Simulation summary

Fe2B7 (C2/m, monoclinic), u: 7.8, double counting: fixed, kelvin: 600 by PBEsol+DMFT at 600 K with U = 7.8 eV and a fixed double counting, paramagnetic → energy gap from paramagnetic DMFT 0.0 eV, mass enhancement m*/m from DFT+DMFT 1.4, linear specific-heat coefficient γ (DMFT, per f.u.) 8.8 mJ/(mol K²), largest long-lived local moment along one axis in paramagnetic DMFT 0.4 μB, maximum root-mean-square z component of the instantaneous local moment in DMFT 1.73 μB
double perovskite LiLa2RuO6 by r²SCAN → magnetization M 0.00 Bohr magnetons per atom
titanium(III) oxyfluoride (Pmmn, orthorhombic) by r2SCAN+rVV10 (remark: the magnetic order is undecided) → magnetization M 0.00 Bohr magnetons per atom
Rb2NiCl6 (P6_3mc, hexagonal) by r²SCAN → electronic dielectric permittivity ε_el (r2SCAN meta-GGA) 4.48
SrSO4 (F-43m) by r²SCAN → ΔH_f -2.17 eV per atom; vs experiment: SrSO4 (Pnma): formation enthalpy = -1453.1 kJ/mol (298 K)
MgCoRuSb (F-43m, cubic) by r²SCAN → ΔH_f -0.07 eV per atom
MnFeCo2B2 (Fmm2) by r²SCAN → cell volume per atom 9.0 A^3/atom
NaBaSb (P4/nmm, tetragonal) by r²SCAN → cell volume per atom 35.6 A^3/atom
Li3Al2H8(BH4) (P2_1, monoclinic) by r²SCAN → magnetization M 0.00 Bohr magnetons per atom
LiFeMoI6 (P312) by r2SCAN+U+rVV10 → calculated minimum vertical gap between the valence and conduction bands 2.52 eV
UBeSi (P6_3/mmc, hexagonal), NM calculation by r²SCAN → ΔH_f -0.17 eV per atom
Ba2CoTaSe6 (C2/m, monoclinic) by HSE → calculated minimum vertical gap between the valence and conduction bands 0.76 eV
Tl2ZnSnSe4 (I-4, tetragonal) by HSEsol → ΔH_f -0.49 eV per atom
cryolite-type sodium hexafluorochromate(III) by r2SCAN+U (remark: the magnetic order is undecided) → maximum local moment m_max 2.41 μB, saturation magnetization 0.29 T, FM stabilisation energy against the most favourable competing order 0.0 meV per magnetic atom
CsTaN2 (I-42d, tetragonal) by HSE → calculated minimum vertical gap between the valence and conduction bands 3.32 eV; vs experiment: CsTaN2 (Fd-3m): band gap = 2.2 eV (powder, diffuse reflectance)
ordered MnTe0.75S0.25 (Cmcm, orthorhombic) by HSE → calculated electronic band gap 1.47 eV
Na3LaSb2 (Pmn2_1, orthorhombic) by r2SCAN+rVV10 → magnetization M 0.00 Bohr magnetons per atom
ScTaCo2Sb2 (I-42d, tetragonal) by GGA-PBE → ΔH_f -0.60 eV per atom
PaCl4F (I4/m, tetragonal) by r2SCAN+rVV10 → ΔH_f -2.51 eV per atom
AgMoF8 (P2_1, monoclinic) by r2SCAN+U → calculated minimum vertical gap between the valence and conduction bands 0.57 eV
thallium(I) sulfide (P31m, trigonal), start: r²SCAN by G0W0@r2SCAN → lowest direct QP gap from one-shot GW starting from r2SCAN 1.75 eV, energy difference between the lowest direct and fundamental quasiparticle gaps (G₀W₀, r²SCAN starting point) 0.24 eV; vs experiment: Tl2S (R-3): band gap = 1.2 eV
LaSc(BO3)2 (R-3) by r2SCAN+U → magnetization M 0.00 Bohr magnetons per atom
Li6MgMoO6F2 (Immm, orthorhombic) by r²SCAN → cell volume per atom 8.7 A^3/atom
NaNi2GeAs (P4/nmm, tetragonal) by r2SCAN+rVV10 → ΔH_f -0.32 eV per atom
TiWRu2 (Fm-3m, cubic), NM calculation by r²SCAN → cell volume per atom 14.7 A^3/atom
Sr2Rh5B4 (Fmmm, orthorhombic) by GGA-PBE → G 80.6 GPa, tensile modulus 205 GPa
Cs2HgZnF6 (Fm-3m, cubic) by HSEsol → ΔH_f -2.39 eV per atom
Ti3NbAl2 (P-3m1, trigonal) by GGA-PBE → ΔH_f -0.33 eV per atom
ScIrSn (P-62m, hexagonal) by r²SCAN → calculated electronic band gap 0.00 eV
Nb2Co2GaSb (I-42d, tetragonal) by r2SCAN+rVV10 → G 97 GPa, tensile modulus 246 GPa
lithium orthoborate (P-1, triclinic) by HSE → calculated electronic band gap 6.49 eV
YAu (Cmcm) by r²SCAN → magnetization M 0.00 Bohr magnetons per atom